Formula & Symmetry & System & expt. & Functional & Remark & Result \\
\hline
Heusler HfAu$_{2}$In & - & - & - & DFT (r2SCAN) & - & calculated E$_{gap}$ 0.00 eV \\
tetragonal BaAgSF & P4/nmm, no. 129 & - & - & DFT-PBEsol & - & elastic modulus C$_{13}$ 47.78 GPa; elastic modulus C$_{33}$ 78.36 GPa; elastic modulus C$_{44}$ 34.68 GPa; Poisson's ratio ν$_{H}$ in the Hill approximation 0.300; longitudinal sound speed in the polycrystalline material 4.049 km/s; polycrystalline shear wave velocity 2.166 km/s \\
villiaumite (NaF) & - & biaxial ε$_{∥}$ = +1%, (001) plane & unstrained NaF (NaCl structure, Fm-3m): band gap 11.6 eV & HSE06@PBE & - & calculated E$_{g}$ (direct) 8.341 eV \\
Y3TiN4 & Pm-3m & - & - & PET-OMAD-S (machine-learned potential) & doubtful: the cell and its end members may not have kept one structure & energy of mixing ΔE$_{mix}$ (reference states: YN and TiN, both in space group Fm$\bar{3}$m) 177.1 meV per atom \\
Ti$_{2}$AlC MAX phase & - & - & - & DFT (r2SCAN) & - & mean atomic volume 13.9 Å3/atom \\
stishovite (SiO$_{2}$) & - & -2.4% uniaxial deformation along [110] & unstrained SiO2 (P42/mnm): volume 7.75 Å³/atom (diffraction) & BKS (force field) & - & mean atomic volume 7.5 Å3/atom \\
tetragonal CaWO$_{4}$ & I4$_{1}$/amd, no. 141 & - & - & DFT-PBE & - & electron band mass 1.19 mₑ \\
cubic AlSb & F$\bar{4}$3m, no. 216 & - & band gap 1.58 eV (indirect) & DFT (LDA) & - & calculated E$_{gap}$ 1.12 eV \\
RuWN & P4/nmm & on the lattice of ZrWN & - & DFT-PBEsol & - & average nearest-neighbor distance ⟨d$_{NN}$⟩ 2.070 Å; d$_{avg}$ (Ru site to first-shell neighbours) 2.039 Å \\
cubic Ir$_{3}$Pd & Pm$\bar{3}$m, no. 221 & - & - & DFT-PBEsol & - & longitudinal sound speed in the polycrystalline material 5.261 km/s; polycrystalline shear wave velocity 2.837 km/s; Θ$_{D}$ (elastic) 389.7 K \\
rhombohedral ScAlN$_{2}$ & R$\bar{3}$m, no. 166 & ε$_{biax}$ = -2.4% in the (0001) plane, all other strains zero & - & DFT-PBEsol & - & average nearest-neighbor distance ⟨d$_{NN}$⟩ 2.073 Å; minimum first-shell coordination distance d$_{min}$ of N 2.045 Å; d$_{max}$ from N to its first coordination shell 2.159 Å \\
fcc Cu & - & - & volume 11.58 Å³/atom (diffraction) & AM05 & - & mean atomic volume 11.3 Å3/atom \\
rhombohedral HfWVC$_{2}$ & R3m, no. 160 & - & - & DFT (r2SCAN) & - & lowest optical-branch frequency at the BZ center (negative for an imaginary mode) 100.3 cm-1 \\
tetragonal MgHgS$_{2}$ & P$\bar{4}$m2, no. 115 & -3% uniaxial deformation along [001] & - & DFT-PBEsol & - & harmonic mean of the directional hole effective masses 0.339 mₑ; G$_{H}$ 16.16 GPa; Young's modulus (Voigt–Reuss–Hill average) 44.39 GPa; elastic modulus C$_{11}$ 92.22 GPa; elastic modulus C$_{12}$ 41.68 GPa \\
tetragonal TaAs & I4$_{1}$md, no. 109 & - & - & DFT-PBEsol & - & elastic modulus C$_{44}$ 95.84 GPa; Poisson's ratio ν$_{H}$ in the Hill approximation 0.278; longitudinal sound speed in the polycrystalline material 5.108 km/s; polycrystalline shear wave velocity 2.833 km/s; Θ$_{D}$ (elastic) 364.8 K \\
orthorhombic K$_{2}$Li$_{2}$TeS & Imma, no. 74 & - & - & DFT-PBEsol & - & mass density 2.745 g/cc; average nearest-neighbor distance ⟨d$_{NN}$⟩ 2.822 Å; cell length a 6.410 Å; b-axis length 6.523 Å; lattice constant c 14.57 Å; average distance between Te and its 4 nearest neighbours 2.835 Å \\
cubic BAs & F$\bar{4}$3m, no. 216 & 3 GPa & BAs (F-43m) at ambient pressure: a = 4.78 Å (powder X-ray diffraction), density 5.22 g/cm³ & DFT-PBEsol & - & cell length a 4.748 Å; mass density 5.319 g/cc; average nearest-neighbor distance ⟨d$_{NN}$⟩ 2.056 Å; minimum first-shell coordination distance d$_{min}$ of B 2.056 Å; d$_{max}$ from B to its first coordination shell 2.056 Å; change in cell volume -2.017 % \\
C15 LaIr$_{2}$ & - & - & volume 18.92 Å³/atom (diffraction) & DFT-PBEsol & - & mean atomic volume 18.6 Å3/atom \\
Pt2Si & I4/mmm & - & formation enthalpy -213 kJ/mol (298 K) & DFT (LDA) & - & ΔH$_{f}$ -0.75 eV per atom \\
fluorite-type AuGa$_{2}$ & - & biaxial ε$_{∥}$ = -1.5%, (001) plane & unstrained AuGa2 (Fm-3m): resistivity 13 μΩ cm (295 K, quoted from Jan et al.) & DFT (r2SCAN) & - & ρ(300 K) 10.0 μΩ cm \\
zincblende BeS & F$\bar{4}$3m, no. 216 & +3% uniaxial deformation along [111] & - & GW (G0W0@PBE) & - & calculated E$_{g}$ (direct) 6.671 eV \\
Au2CuIn & P-6m2 & - & - & DFT (r2SCAN) & doubtful & ⟨v$_{F}$⟩ 9.545 10⁵ m/s \\
tetragonal In$_{2}$BPAs$_{2}$ & I$\bar{4}$m2, no. 119 & - & - & DFT-PBE & - & mean atomic volume 22.9 Å3/atom \\
trigonal MoSi$_{3}$C$_{4}$ & P3m1, no. 156 & - & - & PET-OMAD-S (machine-learned potential) & - & ΔH$_{f}$ 0.02 eV per atom \\
trigonal Cd$_{3}$Se$_{2}$Te & P$\bar{3}$m1, no. 164 & - & - & DFT (LDA) & - & average DOS within approximately ±0.2 eV of the Fermi level 0.275 states/eV per atom \\
cubic AuIn$_{2}$ & Fm$\bar{3}$m, no. 225 & +1% uniaxial deformation along [001] & unstrained AuIn2 (Fm-3m): volume 22.91 Å³/atom (diffraction) & DFT (r2SCAN) & - & mean atomic volume 23.7 Å3/atom \\
NiAs-type PtSn & P63/mmc & at 2 GPa & - & optB88-vdW & without LO-TO splitting & maximum zone-center phonon frequency (no LO-TO splitting) 175 cm-1 \\
rocksalt KF & - & - & shear modulus 16.7 GPa (isotropic average of measured elastic constants), Young's modulus 41 GPa, C11 64.85 GPa (B1, single crystal, 298 K, adiabatic), C12 15.2 GPa (single crystal, 300 K), C44 12.5 GPa (cubic, single crystal, 298 K) & DFT (LDA) & - & G$_{H}$ 21.22 GPa; Young's modulus (Voigt–Reuss–Hill average) 54.90 GPa; elastic modulus C$_{11}$ 97.62 GPa; elastic modulus C$_{12}$ 17.63 GPa; elastic modulus C$_{44}$ 13.49 GPa \\
tetragonal TiCuAl$_{2}$ & P4/mmm, no. 123 & - & - & DFT-PBEsol & - & mass density 4.806 g/cc; average nearest-neighbor distance ⟨d$_{NN}$⟩ 2.704 Å; cell length a 3.912 Å; lattice constant c 3.733 Å; average distance from the Cu site to its 12 nearest neighbors 2.725 Å \\
D022 TiAl$_{3}$ & I4/mmm, no. 139 & 1.5 GPa & - & DFT-PBEsol & - & mean atomic volume 15.4 Å3/atom \\
tetragonal RuIrCuPt & P4mm, no. 99 & - & - & DFT-PBEsol & - & mass density 16.97 g/cc; average nearest-neighbor distance ⟨d$_{NN}$⟩ 2.626 Å; cell length a 2.706 Å; lattice constant c 7.376 Å; average distance from the Pt site to its 8 nearest neighbors 2.678 Å \\
hexagonal TaWRuC & P$\bar{6}$m2, no. 187 & - & - & DFT-PBEsol & without LO-TO splitting & maximum zone-center phonon frequency (no LO-TO splitting) 693 cm-1 \\